Calculations on wurtzite CdTe (P63mc) with HSE yield a calculated electronic band gap of 1.54 eV. In experiments on CdTe (P63mc), the band gap is 1.47 eV (film, UV-Vis absorption).

With PET-OMAD-S (machine-learned potential), we obtain for TaMo4 (I4/mmm) a formation energy per atom of -0.09 eV/atom.

With LDA, we obtain for NiAs-type NbS (P63/mmc) (uniaxial [1-100] strain of -1%) (remark: without LO-TO splitting) an ω_max(Γ) of 409 cm^-1.

With r²SCAN, we obtain for SrZn3Ga (I4mm) a softest optical mode frequency at q = 0 (negative if unstable) of 64.95 cm^-1.

Calculations on Ba2BiLaO6 (C2/m) with r2SCAN+D3(BJ)-ATM yield a total (electronic + ionic) dielectric constant of 22.8.

Calculations on In3SbTe4Zn (P1) with PET-OMat-S+D3(BJ) (machine-learned potential) yield a softest optical mode frequency at q = 0 (negative if unstable) of 49.27 cm^-1.

With GW (G0W0@r2SCAN), we obtain for Ge3Pb3S2Se2Te2 (Cm) (constrained to the Sn3Ge3S2Se2Te2 lattice) a calculated direct band gap of 0.694 eV.

Calculations on BaPd (P63/mmc) with r²SCAN yield a mass density of 6.497 g/cm3, a nearest-neighbor distance averaged over all atoms of 3.008 Å, a lattice parameter a of 5.103 Å, a c of 5.524 Å and an average distance from the Pd site to its 2 nearest neighbors of 2.762 Å.

Calculations on TiPt2S2Se4 (P3m1) with rVV10 yield a density of electronic states g(E) within roughly 0.2 eV on either side of the Fermi level of 0.312 states/eV per atom, a Voigt–Reuss–Hill shear modulus of 26.12 GPa, an E_Hill of 66.07 GPa, an elastic stiffness c11 of 137.8 GPa, an elastic stiffness c12 of 44.94 GPa and an elastic stiffness c13 of 26.39 GPa.

With r2SCAN+rVV10, we obtain for InV2 (I4/mmm) (uniaxial [001] strain of -1.5%) a V/N of 15.6 Å³ per atom.

Calculations on CsAg2TlCl4 (P2/m) with LDA (remark: doubtful: it relaxed to a cell whose proportions differ from the given one's by over 8%) yield a formation energy per atom of -1.01 eV/atom.

Calculations on Be2S4SeZn3 (I-4m2) with GGA-PBEsol yield an elastic stiffness c13 of 64.19 GPa, an elastic stiffness c33 of 123.2 GPa, an elastic stiffness c44 of 55.52 GPa, a polycrystalline Poisson's ratio ν (Hill average) of 0.280, a polycrystalline longitudinal sound velocity of 5.922 km/s and a transverse wave speed cT in a polycrystalline solid of 3.272 km/s.

With LDA, we obtain for alpha-BLi3N2 (pressure: 5 GPa) a softest optical mode frequency at q = 0 (negative if unstable) of 96.64 cm^-1.

Calculations on ordered Ga0.5Al0.5Sb (Pmn21) with LMBJ yield a calculated electronic band gap of 1.02 eV.

Calculations on ordered In0.5Al0.5P0.5As0.5 (Pmm2) (ε_biax = -3.6% in the (010) plane) with LDA yield a calculated electronic band gap of 0.72 eV.

With r2SCAN0, we obtain for tetragonal OPd (P42/mmc) (uniaxial [001] strain of +1%) a V/N of 12.3 Å³ per atom. Measurements on unstrained OPd (P42/mmc) find a volume of 12.23 Å³/atom (diffraction).

With r²SCAN, we obtain for CdLiNaO4Ti (I-4) (ε_biax = +1.5% in the (001) plane) a total (electronic + ionic) dielectric constant of 7.9.

With PET-OMat-S+D3(BJ) (machine-learned potential), we obtain for KCd2InSe2S2 (Fmm2) a V/N of 28.2 Å³ per atom.

With vdW-DF2, we obtain for Ag4Ge2TeS5 (Cm) a calculated electronic band gap of 0.16 eV.

Calculations on Al3GaN3P (Amm2) with LDA yield a formation energy per atom of -1.00 eV/atom.

Calculations on Cd2OSe (I-42d) with WC yield a softest optical mode frequency at q = 0 (negative if unstable) of 38.62 cm^-1.

Calculations on Ir2Ni2GeSi (P4mm) with PET-OMat-S (machine-learned potential) yield a softest optical mode frequency at q = 0 (negative if unstable) of 87.19 cm^-1.

With r²SCAN, we obtain for SeV (P63/mmc) (remark: not the ground state) a net magnetic moment μ of 1.50 μ_B/atom.

Calculations on CMo2 (P-3m1) with LDA yield a density of electronic states g(E) within roughly 0.2 eV on either side of the Fermi level of 0.469 states/eV per atom and an average Fermi velocity of 6.421 10⁵ m/s.

Calculations on Rb3MoO3F3 (R3) with PBE0-1/3 yield a calculated direct band gap of 7.116 eV.

With GGA-PBEsol, we obtain for NbRh2Hg (I4/mmm) a bulk modulus of 228 GPa.

Calculations on D022 Pt3Ta (I4/mmm) with GGA-PBEsol yield a bulk modulus of 295 GPa.

With HISS, we obtain for IrLa2Pd (Amm2) a density of electronic states g(E) within roughly 0.2 eV on either side of the Fermi level of 0.492 states/eV per atom and an average Fermi velocity of 5.619 10⁵ m/s.

With GGA-PBEsol, we obtain for Ca2CoNPt (P4/mmm) a density of electronic states g(E) within roughly 0.2 eV on either side of the Fermi level of 0.481 states/eV per atom, a Voigt–Reuss–Hill shear modulus of 45.83 GPa, an E_Hill of 119.0 GPa, an elastic stiffness c11 of 153.8 GPa, an elastic stiffness c12 of 32.51 GPa and an elastic stiffness c13 of 57.66 GPa.

With SevenNet-l3i5+D3(BJ) (machine-learned potential), we obtain for CCl2La2 (P-3m1) a Voigt–Reuss–Hill shear modulus of 18.14 GPa, an E_Hill of 47.84 GPa, an elastic stiffness c11 of 76.57 GPa, an elastic stiffness c12 of 40.11 GPa, an elastic stiffness c13 of 28.70 GPa and an elastic stiffness c33 of 56.48 GPa.

Calculations on Na2LaBiSe2S2 (P2/m) with PET-OMat-S (machine-learned potential) yield a bulk modulus of 35 GPa.

With r²SCAN, we obtain for AgCu (P6/mmm) (constrained to the CuIn lattice) a nearest-neighbor distance averaged over all atoms of 2.679 Å and a mean distance between the Ag site and its first-shell neighbors of 2.793 Å.